First-principles data

Calculations on the (100) face of Co4Ni5 (I4/mmm, #139) (7.4 Å film) with DFT (LDA) yield an electronic DOS in a window of about ±0.2 eV centered on the Fermi energy of 1.325 states/eV per atom, a spin polarization ratio near the Fermi energy of -74.97 % and a maximum site-projected spin moment of 1.860 μ_B.
Calculations on the (110) face of Ag2BaSb2 (P4/nmm, #129) (7.2 Å film) with DFT-HSE06 yield an electronic DOS in a window of about ±0.2 eV centered on the Fermi energy of 0.482 states/eV per atom.
With DFT-PBEsol, we obtain for the (100) face of Cu2GeS3 (Imm2, #44) (5.6 Å film) an electronic DOS in a window of about ±0.2 eV centered on the Fermi energy of 0.290 states/eV per atom.
With DFT-PBEsol, we obtain for a slab model of the (10-10) surface of Au6Ca2Sb (about 11 Å thick (on the ordered crystal's own axes), with Ag for the outermost Au) an electronic DOS in a window of about ±0.2 eV centered on the Fermi energy of 0.399 states/eV per atom.
With optB88-vdW, we obtain for AuMoTi2 (Fm-3m, #225) an electronic DOS in a window of about ±0.2 eV centered on the Fermi energy of 0.989 states/eV per atom and an average electron speed at the Fermi level of 3.017 10⁵ m/s.
With mBEEF, we obtain for B2RuTi2 (P4/mbm, #127) an electronic DOS in a window of about ±0.2 eV centered on the Fermi energy of 0.194 states/eV per atom.
With HISS, we obtain for the (010) surface of Mn2Co3Al (Cmmm) (11.9 Å film) an electronic DOS in a window of about ±0.2 eV centered on the Fermi energy of 0.450 states/eV per atom, a spin polarization ratio near the Fermi energy of -45.72 % and a maximum site-projected spin moment of 3.989 μ_B.
Calculations on IrPdSi2 (P21/m, #11) with DFT-r2SCAN yield an electronic DOS in a window of about ±0.2 eV centered on the Fermi energy of 0.215 states/eV per atom.
Calculations on AlCuPt (P-3m1, #164) with vdW-DF2 yield an electronic DOS in a window of about ±0.2 eV centered on the Fermi energy of 0.306 states/eV per atom.
Calculations on the (10-10) face of C3NbTa2 (P-3m1, #164) (5.4 Å film) with optB88-vdW yield an electronic DOS in a window of about ±0.2 eV centered on the Fermi energy of 0.407 states/eV per atom.
With DFT-r2SCAN, we obtain for MnRu2Sn (Fm-3m) (remark: not the ground state) an electronic DOS in a window of about ±0.2 eV centered on the Fermi energy of 0.788 states/eV per atom, an average electron speed at the Fermi level of 3.091 10⁵ m/s, a spin polarization ratio near the Fermi energy of 83.83 % and a maximum site-projected spin moment of 3.607 μ_B. Experimentally, it has an ordered moment of 3.4 μB (for Mn, 15 K, neutron powder diffraction).
Calculations on the (100) face of Pd2Sc3 (P4/mbm, #127) (3.6 Å film) with DFT (LDA) yield an electronic DOS in a window of about ±0.2 eV centered on the Fermi energy of 1.271 states/eV per atom.
With DFT-r2SCAN, we obtain for IrRu2 (P-3m1, #164) an electronic DOS in a window of about ±0.2 eV centered on the Fermi energy of 0.823 states/eV per atom.
With HISS, we obtain for the (001) face of Al5MoRu6 (Immm, #71) (6.3 Å film) an electronic DOS in a window of about ±0.2 eV centered on the Fermi energy of 0.272 states/eV per atom.
Calculations on a nanosheet of S4SbV (C2/m, #12) (2 layers) with r2SCAN+D3(BJ) yield an electronic DOS in a window of about ±0.2 eV centered on the Fermi energy of 0.313 states/eV per atom, a spin polarization ratio near the Fermi energy of 78.54 % and a maximum site-projected spin moment of 1.601 μ_B.
With DFT-r2SCAN, we obtain for Ag3Ga2Sc2 (Cmmm, #65) an electronic DOS in a window of about ±0.2 eV centered on the Fermi energy of 0.521 states/eV per atom.
Calculations on the (001) surface of Pd2Ag5 (C2/c) (3.7 Å film) with DFT-PBEsol yield an electronic DOS in a window of about ±0.2 eV centered on the Fermi energy of 0.445 states/eV per atom.
Calculations on Au2AgZn (P4/mmm) with DFT-HSE06 yield an electronic DOS in a window of about ±0.2 eV centered on the Fermi energy of 0.229 states/eV per atom and an average electron speed at the Fermi level of 13.31 10⁵ m/s.
With HISS, we obtain for the (001) face of AgIn4 (I4/m, #87) (9.8 Å film) (remark: doubtful: the cells may differ in a second way, such as a distortion that only some of them made, so their differences needn't come from the stated change) an electronic DOS in a window of about ±0.2 eV centered on the Fermi energy of 0.332 states/eV per atom.
With DFT-r2SCAN, we obtain for the (110) face of GeLaRh (I41md, #109) (7.6 Å film) an electronic DOS in a window of about ±0.2 eV centered on the Fermi energy of 0.626 states/eV per atom.
Calculations on As3Y2Zr (I4/mmm, #139) with r2SCAN-L yield an electronic DOS in a window of about ±0.2 eV centered on the Fermi energy of 0.298 states/eV per atom.
Calculations on the (100) face of Ga5Ti2 (P4/mbm, #127) (4.5 Å film) with DFT-PBEsol yield an electronic DOS in a window of about ±0.2 eV centered on the Fermi energy of 1.216 states/eV per atom.
With DFT-HSE06, we obtain for the (0001) surface of CuZnAs (P-3m1) (21.6 Å film) an electronic DOS in a window of about ±0.2 eV centered on the Fermi energy of 0.331 states/eV per atom.
Calculations on Al3PtTaTi (Amm2, #38) with r2SCAN+SOC yield an electronic DOS in a window of about ±0.2 eV centered on the Fermi energy of 0.427 states/eV per atom.